Calculated properties

We ran r2SCAN on the (11-20) facet of K4HgP2 (R-3m) (11.2 Å slab) and found that its calculated minimum vertical band gap is 0.948 eV.
We ran PBE+D3 on the (11-20) surface of MgCdZn2O4 (P3m1) (8.3 Å film) and found that its calculated minimum vertical band gap is 1.451 eV.
We ran HSE06@PBE on a 2D form of W2MoS6 (Cm) (1-layer) and found that its calculated minimum vertical band gap is 2.449 eV.
We ran PBE0+D3(BJ)-ATM on the (11-20) surface of Li4AgCuSb2 (R3m) (11.5 Å film) and found that its calculated minimum vertical band gap is 1.253 eV.
When a 2D form of CdI2-type hafnium diselenide (4L) is calculated with GLLB-SC, the calculated minimum vertical band gap is 2.090 eV. Measurements on bulk HfSe2 (1T, P-3m1) find a smallest direct gap of 2.02 eV (reflectivity).
When a (110)-oriented slab of lithium zinc nitride (approx. thickness 10 Å, In instead of the outermost Li) is calculated with HSE06@PBE, the calculated minimum vertical band gap is 1.744 eV.
We ran HSE06@PBE on YCl3 (C2/m) and found that its calculated minimum vertical band gap is 6.202 eV.
We ran PBE0@PBE on norsethite BaMgC2O6 (R-3m) and found that its calculated minimum vertical band gap is 7.068 eV.
We ran HSE06@PBE on the (11-20) facet of Cd2PI (P3m1) (8.7 Å slab) and found that its calculated minimum vertical band gap is 2.064 eV.
We ran HSE06@PBE on the (11-20) facet of ordered Ga0.75Al0.25N (P3m1) (6.4 Å slab) and found that its calculated minimum vertical band gap is 3.158 eV. Measurements on Ga0.75Al0.25N (alloy, P63mc) find a band gap of 3.95 eV (film, 106 nm, 300 K, spectroscopic ellipsometry).
When the (010) facet of ordered Mg0.4Cd0.2Hg0.4S0.4Te0.6 (Cm) (4.4 Å slab) is calculated with HSE06, the calculated minimum vertical band gap is 2.948 eV.
When P-copper tungsten sulfide is calculated with HSE06, the calculated minimum vertical band gap is 2.584 eV.